{"formula": "RbLiZnS₂", "sg": "C2/c", "xc": "DD-r2SCANH+SOC", "theoretical lowest direct bandgap [eV]": 4.832}
{"formula": "rhombohedral Bi₂Se₃", "case": "uniaxially strained by +2.4% along [11-20]", "measured": "unstrained Bi2Se3 (quintuple-layer structure, R-3m): band gap = 0.3 eV (ARPES)", "xc": "sX-LDA", "theoretical lowest direct bandgap [eV]": 0.549}
{"formula": "β-GaS", "sg": "P63/mmc", "case": "-0.75% uniaxial strain along [0001]", "measured": "unstrained GaS (P63/mmc): smallest direct gap = 2.92 eV (modulated reflectance at room temperature)", "xc": "rev-vdW-DF2", "theoretical lowest direct bandgap [eV]": 1.307}
{"formula": "Rb₂Zn₂PAs", "sg": "P-6m2", "xc": "M06-SX", "theoretical lowest direct bandgap [eV]": 1.016}
{"formula": "SrSnN₂", "sg": "I-42d", "xc": "PBEsol", "theoretical lowest direct bandgap [eV]": 1.151}
{"formula": "AgCd₂GaS₄", "sg": "I-42m", "measured": "AgCd2GaS4 (Pmn21): band gap = 2.28 eV (single crystal, 297 K, optical absorption edge)", "xc": "HSE06", "theoretical lowest direct bandgap [eV]": 2.131}
{"formula": "AlBNP", "sg": "P3m1", "xc": "HSE12s", "theoretical lowest direct bandgap [eV]": 2.243}
{"formula": "MgAl₂Se₄", "sg": "I-42m", "case": "biaxially strained by +1.5% in the (001) plane", "xc": "DD-r2SCANH", "theoretical lowest direct bandgap [eV]": 3.774}
{"formula": "chalcopyrite AgGaSe₂", "sg": "I-42d", "measured": "band gap = 1.83 eV", "xc": "HSE06", "theoretical lowest direct bandgap [eV]": 1.398}
{"formula": "SbNO", "sg": "Cc", "xc": "N12", "theoretical lowest direct bandgap [eV]": 1.784}
{"formula": "CaMg3P2N6", "sg": "P1", "xc": "HISS+SOC", "theoretical lowest direct bandgap [eV]": 6.179}
{"formula": "La₃InS₆", "sg": "R3", "xc": "SCAN+rVV10", "theoretical lowest direct bandgap [eV]": 2.398}
{"formula": "InAlPAs", "sg": "P3m1", "case": "under 2 GPa pressure", "xc": "HSE06", "theoretical lowest direct bandgap [eV]": 2.201}
{"formula": "β-Al₂TiO₅", "case": "uniaxially strained by -2% along [001]", "xc": "HSE06", "theoretical lowest direct bandgap [eV]": 4.958}
{"formula": "KHSe", "sg": "I4mm", "xc": "GLLB-SC", "theoretical lowest direct bandgap [eV]": 5.125}
{"formula": "NaIn2SbTe2", "sg": "I-4m2", "xc": "LDA", "remark": "doubtful: the gap is so narrow that the bands may be crossed or inverted", "theoretical lowest direct bandgap [eV]": 0.086}
{"formula": "CrVO4-type InVO₄", "xc": "TM", "remark": "doubtful: the cell isn't fully relaxed", "theoretical lowest direct bandgap [eV]": 3.182}
{"formula": "SrLa2S2F4", "sg": "I4/mmm", "case": "+1% biaxial strain in the (001) plane, other dimensions held", "xc": "GW (G0W0@HSE06)", "theoretical lowest direct bandgap [eV]": 3.706}
{"formula": "LiScAlBiO₆", "sg": "R3", "case": "uniaxially strained by -3% along [1-100]", "xc": "AM05", "theoretical lowest direct bandgap [eV]": 0.890}
{"formula": "NaHTe", "sg": "P2₁/m", "xc": "r2SCAN50+SOC", "theoretical lowest direct bandgap [eV]": 5.313}
{"formula": "CaN₆", "sg": "Fddd", "xc": "LDA", "theoretical lowest direct bandgap [eV]": 3.273}
{"formula": "SiC", "sg": "P4₂/mnm", "measured": "SiC (cubic, F-43m): smallest direct gap = 6.0 eV (300 K)", "xc": "SCAN", "theoretical lowest direct bandgap [eV]": 3.278}
{"formula": "YAuSe₂", "sg": "R-3m", "case": "constrained to the YAuS₂ lattice", "xc": "EV93", "theoretical lowest direct bandgap [eV]": 2.552}
{"formula": "orthorhombic AgCNS", "sg": "Pnnm", "case": "-2% biaxial strain in the (001) plane", "xc": "HSE06", "theoretical lowest direct bandgap [eV]": 3.475}
{"formula": "SnS₂", "sg": "Pna2₁", "measured": "SnS2 (P-3m1): smallest direct gap = 2.88 eV (optical measurement)", "xc": "HSE06", "theoretical lowest direct bandgap [eV]": 2.856}
{"formula": "CaBiO₃", "sg": "R3", "xc": "HSE06", "theoretical lowest direct bandgap [eV]": 3.267}
{"formula": "bct Si", "sg": "I4/mmm", "case": "uniaxially strained by +1.5% along [001]", "measured": "unstrained Si (phase not stated): smallest direct gap = 3.4 eV (4.2 K, at Γ point)", "xc": "SCC-DFTB (tight binding)", "theoretical lowest direct bandgap [eV]": 0.969}
{"formula": "Pb₂CdSnSe₄", "sg": "R-3m", "xc": "TPSSh", "theoretical lowest direct bandgap [eV]": 0.585}
{"formula": "Mg₂CdZnSe₄", "sg": "P-4m2", "case": "biaxially strained by -2% in the (110) plane", "xc": "r2SCANh", "theoretical lowest direct bandgap [eV]": 2.757}
{"formula": "Rb₂AgAsF₆", "sg": "Fm-3m", "xc": "HSE06", "theoretical lowest direct bandgap [eV]": 4.693}
{"formula": "BaCdH₂O₂At₂", "sg": "Cm", "xc": "HSE06", "theoretical lowest direct bandgap [eV]": 2.966}
{"formula": "Cu₂CaGeTe₄", "sg": "I-42m", "case": "biaxially strained by -0.8% in the (100) plane", "xc": "r²SCAN", "theoretical lowest direct bandgap [eV]": 0.961}